According to PBE, from the optical spectrum, Mg5HgTl3Al [P4mm] (wavelength: 800, thickness: 10) has a plasma frequency of the conduction electrons of 8.02 eV.

At the r2SCAN+rVV10, from the optical spectrum level, NbMoSi4 [P4/mmm, no. 123] shows a plasma frequency of the conduction electrons of 3.73 eV.

At the r2SCAN+rVV10, from the optical spectrum level, CaCuGa [Pnma, no. 62] shows a plasma frequency of the conduction electrons of 4.17 eV.

At the r2SCAN, from the optical spectrum level, C14 CaAl2 [P63/mmc] shows a plasma frequency of the conduction electrons of 4.84 eV.

At the r2SCAN, from the optical spectrum level, SnTe [Pm-3m, no. 221] shows a plasma frequency of the conduction electrons of 6.38 eV.

According to r2SCAN, from the optical spectrum, K2Ba2Pt [P63/mmc, no. 194] (wavelength: 633, thickness: 10) has a plasma frequency of the conduction electrons of 2.73 eV.

At the r2SCAN+rVV10, from the optical spectrum level, Hf2S [P63/mmc] shows a plasma frequency of the conduction electrons of 3.02 eV.

According to r2SCAN+rVV10, from the optical spectrum, Li2Mg4Hf9N14 [R-3m, no. 166] has a plasma frequency of the conduction electrons of 1.21 eV.

According to r2SCAN, from the optical spectrum, Na2Mg11Ga6 [R-3m, no. 166] has a plasma frequency of the conduction electrons of 5.02 eV.

According to r2SCAN, from the optical spectrum, Li2CaRh [Fm-3m, no. 225] has a plasma frequency of the conduction electrons of 4.52 eV.

According to r2SCAN, from the optical spectrum, Li2PtCd2 [R-3m] (wavelength: 633, thickness: 10) has a plasma frequency of the conduction electrons of 6.64 eV.

At the r2SCAN, from the optical spectrum level, MgNiPb [Pnma, no. 62] shows a plasma frequency of the conduction electrons of 4.35 eV.

At the r2SCAN, from the optical spectrum level, ReAl [P4/nmm, no. 129] shows a plasma frequency of the conduction electrons of 2.09 eV.

At the PBEsol, from the optical spectrum level, Na2Hg3PbBi4 [P4/mmm, no. 123] (wavelength: 633, thickness: 10) shows a plasma frequency of the conduction electrons of 5.33 eV.

According to r2SCAN+rVV10, from the optical spectrum, Hf2Se [P63/mmc] has a plasma frequency of the conduction electrons of 2.29 eV.

According to r2SCAN, from the optical spectrum, ScPtSn [F-43m, no. 216] has a plasma frequency of the conduction electrons of 4.30 eV.

At the r2SCAN+rVV10, from the optical spectrum level, SrCdBi2 [I4/mmm, no. 139] shows a plasma frequency of the conduction electrons of 4.30 eV.

According to r2SCAN, from the optical spectrum, CaZn [Cmcm] has a plasma frequency of the conduction electrons of 5.13 eV.

According to r2SCAN+rVV10, from the optical spectrum, NaCu4As [Cmcm, no. 63] has a plasma frequency of the conduction electrons of 4.47 eV.

According to r2SCAN+rVV10, from the optical spectrum, Zr2CS MAX phase [P63/mmc] has a plasma frequency of the conduction electrons of 3.30 eV.

According to r2SCAN, from the optical spectrum, Pd6SnPo2 [I4mm, no. 107] has a plasma frequency of the conduction electrons of 3.40 eV.

At the PBEsol, from the optical spectrum level, LuPt [Cmcm, no. 63] (wavelength: 633, thickness: 10) shows a plasma frequency of the conduction electrons of 5.19 eV.

According to r2SCAN, from the optical spectrum, ordered Ba0.5Sr0.5Ge3 [P-6m2, no. 187] has a plasma frequency of the conduction electrons of 5.71 eV.

Experimentally, PtTe2 (P-3m1) has a plasma energy of 3.43 eV (in the basal plane, 10 K, Drude-Lorentz fit to infrared conductivity). At the r2SCAN, from the optical spectrum level, moncheite (PtTe2) shows a plasma frequency of the conduction electrons of 4.30 eV.

According to r2SCAN, from the optical spectrum, Pd5InSe [P4/mmm] has a plasma frequency of the conduction electrons of 3.37 eV.

At the r2SCAN, from the optical spectrum level, CsMg2Bi2 [I4/mmm, no. 139] (wavelength: 1550, thickness: 10) shows a plasma frequency of the conduction electrons of 2.43 eV.

At the PBEsol, from the optical spectrum level, MgPd2Cd2 [I4/mmm, no. 139] (wavelength: 633, thickness: 10) shows a plasma frequency of the conduction electrons of 7.01 eV.

At the r2SCAN, from the optical spectrum level, PbY2O2 [I4/mmm, no. 139] shows a plasma frequency of the conduction electrons of 4.94 eV.

According to r2SCAN+rVV10, from the optical spectrum, BaCdSbP [P4/nmm, no. 129] has a plasma frequency of the conduction electrons of 4.24 eV.

According to r2SCAN, from the optical spectrum, LuIr2Ge2 [I4/mmm, no. 139] has a plasma frequency of the conduction electrons of 4.41 eV.

According to r2SCAN+rVV10, from the optical spectrum, Sn3Bi2Sb6 [R-3m, no. 166] has a plasma frequency of the conduction electrons of 2.91 eV.

At the r2SCAN, from the optical spectrum level, Mg5HgGa3Al [P4mm] shows a plasma frequency of the conduction electrons of 8.52 eV.